BaNb₄O₅F (space group P4/mmm) was studied in r2SCAN meta-GGA, where its bulk modulus equals 180 GPa.
Mg₂MnWO₆ (space group R3) was studied in r²SCAN+U, where its bulk modulus equals 148 GPa.
Within r2SCAN meta-GGA, Sr₂RuTaO₆ (space group P4/mmm) is found to have a bulk modulus of 189 GPa.
Sr2CuO2Cl (space group R-3m) was studied in r²SCAN+U+rVV10, where its bulk modulus equals 59 GPa.
As measured, FeAl (Pm-3m) has a bulk modulus of 138 GPa (298 K, isothermal). Within r2SCAN meta-GGA, FeAl (space group P4/mmm) is found to have a bulk modulus of 110 GPa.
Within r2SCAN meta-GGA, Mg₇Pt₂Au₂ (space group Imm2) is found to have a bulk modulus of 77 GPa.
TaTe4I (space group P-1) was studied in r²SCAN+rVV10, where its bulk modulus equals 21 GPa.
As measured, NiCO3 (R-3c) has a bulk modulus of 131 GPa. calcite-type NiCO₃ was studied in r²SCAN+U, where its bulk modulus equals 146 GPa.
Within r2SCAN meta-GGA, AuScO2 (space group P63/mmc) is found to have a bulk modulus of 150 GPa.
Within r2SCAN meta-GGA, BaZn₂O₃ (space group Immm) is found to have a bulk modulus of 128 GPa.
Within r2SCAN meta-GGA, Zr3MnOs2 (space group P-3m1) is found to have a bulk modulus of 160 GPa.
Within r2SCAN meta-GGA, CoP2O6 (space group C2/c) is found to have a bulk modulus of 72 GPa.
Within r2SCAN meta-GGA, AgZnInTe₃ (space group I4̄2d) is found to have a bulk modulus of 44 GPa.
Y₃Cu₂In₃ (space group P6̄2m) was studied in r²SCAN+rVV10, where its bulk modulus equals 74 GPa.
Experiment gives TiSnO3 (R-3) a bulk modulus of 23 GPa (synchrotron powder diffraction in a diamond anvil cell to 19 GPa). ilmenite TiSnO₃ was studied in r²SCAN+U+rVV10, where its bulk modulus equals 44 GPa.
Within r2SCAN meta-GGA, FeSi₄P₄ (space group P1) is found to have a bulk modulus of 120 GPa.